Calculated properties

Within GGA-PBE, MgWO<sub>4</sub> [Imm2] is found to have a calculated band gap of 5.12 eV. Experimentally, MgWO4 (P2/c) has a band gap of 4.95 eV (77 K, excitation threshold of thermally stimulated luminescence). Cs<sub>2</sub>Te [Pnma] was studied in r²SCAN, where its electronic permittivity by r2SCAN equals 3.79. Na<sub>3</sub>(OH)<sub>2</sub>Br [P2<sub>1</sub>/m] was studied in GGA-PBE, where its net moment equals 0.00 μB/atom. Within GGA-PBE, CaTb<sub>2</sub>Mg<sub>2</sub> [I4/mmm] is found to have a shear modulus of 18 GPa and a Young's modulus of 45 GPa. Within r2SCANh, HgZr<sub>2</sub>O<sub>4</sub>F<sub>2</sub> [Imm2] is found to have a volume of 12.5 Å³/atom. Within r²SCAN, Y<sub>3</sub>C<sub>4</sub>S [I4/mmm] is found to have a shear modulus of 36 GPa and a Young's modulus of 96 GPa. Within r²SCAN, NaBrF<sub>4</sub> [I4/mcm] is found to have an electronic permittivity by r2SCAN of 2.45. Within r2SCAN, on the structure from HSE06, SrAg2SiSe4 [I-42m] is found to have an electronic permittivity in r2SCAN of 6.58. ZnMnS2 [P3m1] was studied in r²SCAN, where its largest atomic moment equals 4.12 μB, its magnetisation equals 0.00 T and its lead of parallel spins over the best other order equals -175.3 meV per magnetic atom. ordered TlBr<sub>0.5</sub>Cl<sub>0.5</sub> [Fm-3m] was studied in G0W0@r2SCAN (with r2SCAN's spin-orbit coupling added), where its calculated least direct gap by G0W0 with spin-orbit coupling equals 3.08 eV and its calculated excess of the least direct gap over the band gap by G0W0 with spin-orbit coupling equals 0.37 eV. BiVO<sub>4</sub> [Cc] was studied in GGA-PBE, where its density equals 6.41 g/cm³, its energy above competing phases equals 109 meV/atom and its cohesive energy equals 5.27 eV/atom. In the lab, BiVO4 (pucherite, Pbcn) shows a density of 6.57 g/cm³. CsCuHfSe<sub>3</sub> [Cmcm] was studied in GGA-PBE, where its calculated band gap equals 0.39 eV. As measured, it has a band gap of 1.2 eV (powder, diffuse reflectance). Pa<sub>2</sub>W<sub>2</sub>O<sub>11</sub> [Cmm2] was studied in r²SCAN, where its energy of formation equals -2.94 eV/atom. Within GGA-PBE, BaPtGe3 [I4mm] is found to have an energy of formation of -0.65 eV/atom. BiRhTe [P213] was studied in r2SCAN+D4, where its volume equals 23.3 Å³/atom. Within r²SCAN, IrSbP [P2<sub>1</sub>/c] is found to have a net moment of 0.00 μB/atom.